Simulation summary

| Crystal | Space group | System | Method | Remark | Result | measured |
|---|---|---|---|---|---|---|
| Co | Fm-3m | - | PBEsol | - | DOS near E_F (about ±0.2 eV) 1.166 states/eV per atom; mean Fermi speed 3.765 10⁵ m/s; spin polarization ratio near the Fermi energy -73.62 %; maximum local spin moment 1.763 μB | Co (cubic close-packed (fcc), nanocrystalline, Fm-3m): ordered moment 1.8 μB (film, 21.6 nm, for Co, 300 K, SQUID magnetometry) |
| TaTiSi₂ (100) surface | No. 71 | d_slab = 8.9 Å | PBE | doubtful | DOS near E_F (about ±0.2 eV) 0.718 states/eV per atom | - |
| InBiSb₂Te₆ | No. 8 | - | PBE+D3(BJ) | doubtful | DOS near E_F (about ±0.2 eV) 0.077 states/eV per atom | - |
| Ni₂MnGe₂ | No. 63 | - | PBE | doubtful | DOS near E_F (about ±0.2 eV) 1.421 states/eV per atom | - |
| rock-salt scandium nitride (110) surface | - | d_slab = 14.2 Å | PBEsol | - | DOS near E_F (about ±0.2 eV) 0.056 states/eV per atom | - |
| In₂Li | No. 164 | - | PBE+D3(BJ) | - | DOS near E_F (about ±0.2 eV) 0.314 states/eV per atom; mean Fermi speed 9.538 10⁵ m/s | - |
| Ti₂CTe₂ | No. 139 | 2D sheet, 1 monolayer | r²SCAN+rVV10 | - | DOS near E_F (about ±0.2 eV) 0.833 states/eV per atom | - |
| ZrSSe | No. 186 | - | PBE | doubtful | DOS near E_F (about ±0.2 eV) 0.174 states/eV per atom | - |
| Fe2GeSi | P21 | (001) surface, 4.6 Å film | PBE | - | DOS near E_F (about ±0.2 eV) 0.669 states/eV per atom; spin polarization ratio near the Fermi energy -28.71 %; maximum local spin moment 2.046 μB | - |
| ZrCs₂PAs (010) surface | No. 71 | d_slab = 5.3 Å | RPBE | - | DOS near E_F (about ±0.2 eV) 1.023 states/eV per atom | - |
| In | - | (001) film, about 7 Å thick, with Sb for the outermost In | r2SCAN | - | DOS near E_F (about ±0.2 eV) 0.707 states/eV per atom | - |
| FeB-type titanium monosilicide (100) surface | - | d_slab = 9.8 Å | PBEsol | - | DOS near E_F (about ±0.2 eV) 0.577 states/eV per atom | - |
| AlCuTi₂ (110) surface | No. 47 | d_slab = 9.2 Å | rev-vdW-DF2 | - | DOS near E_F (about ±0.2 eV) 1.129 states/eV per atom | - |
| AlGaNAs | No. 156 | - | r2SCAN | - | DOS near E_F (about ±0.2 eV) 0.086 states/eV per atom | - |
| titanium monosulfide | - | slab model of the (101̄0) surface, ~8 Å thick, outermost S replaced by Se | PBE | - | DOS near E_F (about ±0.2 eV) 0.913 states/eV per atom; spin polarization ratio near the Fermi energy 20.05 %; maximum local spin moment 0.574 μB | - |
| W₂CO (112̄0) surface | No. 156 | d_slab = 5.9 Å | r2SCAN | - | DOS near E_F (about ±0.2 eV) 0.370 states/eV per atom | - |